Simulation summary

We ran SCAN on pyrite-type osmium diselenide (remark: doubtful: the gap is so narrow that the bands may be crossed or inverted) and found that its calculated band gap is 0.14 eV. When layered LiCoO2 in R-3m (at 1.5 GPa) is calculated with GW (G₀W₀@PBEsol), the calculated band gap is 1.87 eV. We ran r2SCAN+D3(BJ) on zinc-blende SnGe ((001) plane strained biaxially by +0.8%) and found that its calculated band gap is 0.00 eV. We ran DFT (PBE) on PbAg₂S₂ in P3̄m1 (in the BaAg₂S₂ lattice) and found that its calculated band gap is 0.32 eV. When TiRhAl₂ in P6̄m2 (in the TiAgAl₂ lattice) is calculated with DFT (PBE), the calculated band gap is 0.00 eV. When ScInN₂ in P3m1 ((0001) plane strained biaxially by +1.2%) is calculated with HSE06 hybrid DFT, the calculated band gap is 2.48 eV. When rock-salt strontium sulfide is calculated with PBE0@PBE, the calculated band gap is 4.16 eV. Experiment gives it a band gap of 4.1 eV. We ran DFT (PBE) on bcc gold and found that its calculated band gap is 0.00 eV. When Au (phase not stated) is measured, the band gap is 0 eV (a metal, no gap). When InAl₂N₃ in P3m1 is calculated with DFT (PBEsol), the calculated band gap is 1.14 eV. When TiHfCP in P3m1 is calculated with DFT (PBE), the calculated band gap is 0.00 eV. We ran HSE06 hybrid DFT on CdZnSe₂ in R3m and found that its calculated band gap is 1.78 eV. When CdZnSe2 (alloy, F-43m) is measured, the band gap is 2.1 eV (experimental value quoted from Adachi's 2009 compilation). We ran PBE+D3(BJ) on hexagonal lanthanum oxysulfide ((0001) plane strained biaxially by +2.4%) and found that its calculated band gap is 3.12 eV. When fluorite cadmium fluoride ((001) plane strained biaxially by +1.6%) is calculated with MS2, the calculated band gap is 3.22 eV. In the lab, unstrained CdF2 (Fm-3m) shows a band gap of 8.0 eV (approximate value). When lithium zinc phosphide (LiZnP) in F4̄3m is calculated with GW (G₀W₀@PBE), the calculated band gap is 1.79 eV. When it is measured, the band gap is 2.04 eV (direct). We ran LDA (VWN) on germanium triphosphide (GeP₃) in R3̄m (in the SnP₃ lattice) and found that its calculated band gap is 0.00 eV. When Zr2RuN in P63/mmc (on the lattice of Zr2RuC) is calculated with r2SCAN meta-GGA, the calculated band gap is 0.00 eV.